{"compound": "Au4Si", "space_group": "I-42m", "method": "r2SCAN+D3(BJ)", "theoretical VBM–CBM gap [eV]": 0.00}
{"compound": "InTa", "space_group": "P2₁3", "method": "r2SCAN", "atomic volume [Å^3/atom]": 20.0}
{"compound": "NiZnNbMg", "space_group": "F-43m", "method": "PBEsol", "density of states N(E) averaged over approximately EF ± 0.2 eV [states/eV per atom]": 0.638, "average band velocity magnitude at EF [10⁵ m/s]": 3.153, "Hill shear modulus [GPa]": 54.86, "VRH Young's modulus [GPa]": 145.0, "C11 [GPa]": 176.6, "C12 [GPa]": 114.4}
{"compound": "tetragonal PbTiO3", "space_group": "P4mm", "system": "+1% biaxial strain in the (100) plane", "experimental value": "unstrained PbTiO3 (P4mm): volume 12.62 Å³/atom (298 K, diffraction)", "method": "r2SCAN", "atomic volume [Å^3/atom]": 13.4}
{"compound": "Hg₂ZnMgSeTe₃", "space_group": "Pmm2", "method": "r2SCAN", "atomic volume [Å^3/atom]": 31.6}
{"compound": "AlPd₂Y", "space_group": "P6₃/mmc", "system": "3 GPa", "method": "PET-OMAD-S (machine-learned potential)", "frequency of the lowest Γ-point optical mode (negative values denote imaginary frequencies) [cm⁻¹]": 79.46}
{"compound": "PtCr₅", "space_group": "Cmmm", "method": "PET-OMat-S (machine-learned potential)", "atomic volume [Å^3/atom]": 12.9}
{"compound": "La₄Sr₃O₉", "space_group": "R3", "method": "PBEsol", "atomic volume [Å^3/atom]": 18.2}
{"compound": "zinc-blende GaAs", "space_group": "F-43m", "system": "+2% biaxial strain in the (110) plane, other dimensions held", "experimental value": "unstrained GaAs (F-43m): band gap 1.4 eV (300 K)", "method": "r2SCAN+D3(BJ)", "theoretical VBM–CBM gap [eV]": 0.59}
{"compound": "chalcopyrite GaInSb₂", "method": "PET-MAD-S 1.6 (machine-learned potential)", "θD^el [K]": 219.3}
{"compound": "Al₃AsSb₂", "space_group": "P3m1", "system": "0.5 GPa", "method": "r2SCAN", "lattice constant a [Å]": 4.243, "length of lattice vector c [Å]": 10.41, "mass density [g/cm3]": 4.087, "average nearest-neighbor distance ⟨dNN⟩ [Å]": 2.560, "minimum first-shell coordination distance d_min of Sb [Å]": 2.627, "maximum first-shell bond length around antimony [Å]": 2.663}
{"compound": "In₂Mg₂CaN₄", "space_group": "Cm", "method": "r2SCAN", "remark": "doubtful", "εs": 24.9}